Computed values

Crystal; Symmetry; Case; experiment; Functional; Remark; Result
SiO2; P3121; +3.6% biaxial strain in the (0001) plane; unstrained SiO2 (quartz, P3121): band gap 9.0 eV (approximate); PBE+D3; -; calculated band gap 6.12 eV
GaCrS2I2; Pmm2, no. 25; -; -; DFT (LDA); doubtful: the gap is so narrow that the bands may be inverted; hole mass (harmonic mean over directions) 1.317 m_e
yttrium mononitride; Fm-3m, no. 225; lattice fixed to that of InN; unstrained YN (Fm-3m): smallest direct gap 1.45 eV (powder, optical absorption edge); hybrid DFT (HSE06); doubtful: the step to a band edge, which was taken from another method's bands, may not hold here; calculated smallest direct gap 1.226 eV
rock-salt carborundum; -; (001) in-plane biaxial strain of +3%; -; DFT-PBEsol; -; lowest optical phonon at the zone centre (negative if imaginary) 216.2 cm⁻¹
ZrSi5C2Ge4; Pm; -; -; PET-MAD-S 1.6 (machine-learned potential); -; "shear modulus (Hill average) 46.37 GPa; Young's modulus (Hill average) 119.0 GPa"
InScO3; R3c, no. 161; -; -; PW91; -; "hole mass (harmonic mean over directions) 1.725 m_e; shear modulus (Hill average) 67.41 GPa; Young's modulus (Hill average) 177.3 GPa; elastic constant C11 275.1 GPa; elastic constant C12 138.6 GPa"
CdAlInTe4; I-4; -; -; LAK; -; electron effective mass 0.50 electron masses
CSi3O8; Fmm2, no. 42; -; -; DFT-PBE; doubtful; hole mass (harmonic mean over directions) 1.520 m_e